Calculated properties

Task: estimate the LDA result for Cu2GaAlO4 in P-3m1 (remark: without LO-TO splitting).
Answer: highest zone-center phonon 799 cm-1

Q: What does PBEsol give for InScZnO4 in R3m?
A: The electron effective mass is 0.26 m_e.

Task: estimate the r2SCAN result for ordered W0.25Mo0.75N in P6_3mc (at a pressure of 7.5 GPa).
Answer: lattice constant a 5.681 Å, lattice constant c 5.642 Å, density 11.11 g/cm³, mean distance to the nearest neighbour 2.131 Å, shortest distance from Mo to its first shell of neighbours 2.156 Å and longest distance from Mo to its first shell of neighbours 2.196 Å

Q: What does PBE give for Cd3 Cu1 O6 Zn2 in P3m1?
A: The magnetic moment is 0.06 μB/atom.

Q: What does PBE give for zinc(II) selenide (ZnSe) in I-4m2 (using the MnSe cell parameters)?
A: The elastic constant C44 is 35.93 GPa, the Poisson's ratio (Hill average) is 0.264, the longitudinal speed of sound in a polycrystal is 4.129 km/s, the transverse speed of sound in a polycrystal is 2.338 km/s and the elastic Debye temperature is 266.7 K.
In the lab, unstrained ZnSe (F-43m) shows a Poisson's ratio of 0.28 (polycrystal, CVD), a longitudinal speed of sound of 4.27 km/s (298 K), a transverse speed of sound of 2.46 km/s and a Debye temperature of 278.5 K (from elastic constants, ultrasonic elastic constants at low temperature).

Q: What does r2SCAN give for platinum (Pt) (at a pressure of 8 GPa)?
A: The lattice constant a is 3.908 Å, the density is 21.71 g/cm³, the mean distance to the nearest neighbour is 2.764 Å, the shortest distance from Pt to its first shell of neighbours is 2.764 Å, the longest distance from Pt to its first shell of neighbours is 2.764 Å and the change in volume is -2.685 %.
Measurements on Pt (Fm-3m) at ambient pressure find a = 3.924 Å (291 K, X-ray diffraction) and a density of 21.45 g/cm³ (pure).

Task: estimate the LDA result for Li7 Mg1 in P-6m2 (+1.6% equibiaxial strain in (0001)) (remark: doubtful: the k-mesh, or the interpolation on it, may be too coarse).
Answer: volume 19.3 Å³/atom

Task: estimate the PBEsol result for O4 Ta1 V1 in P-4m2 (at a pressure of 2.5 GPa).
Answer: largest spin moment on one atom 1.831 μB

Task: estimate the GFN1-xTB (tight binding) result for ordered Ga0.6Al0.4P in R3m.
Answer: volume 22.0 Å³/atom

Q: What does PBEsol give for AgCu2Sn in R3m (at 2 GPa)?
A: The volume is 15.2 Å³/atom.

Task: estimate the PBE result for Cu1 In4 in Ccce.
Answer: volume 24.2 Å³/atom

Task: estimate the GFN1-xTB (tight binding) result for B3N2P in Cm (+2.4% uniaxial strain along [010], other dimensions held).
Answer: hole mass (harmonic mean over directions) 0.619 m_e, energy relative to the unstrained cell 7.865 meV/atom and uniaxial stress, positive in tension 13.02 GPa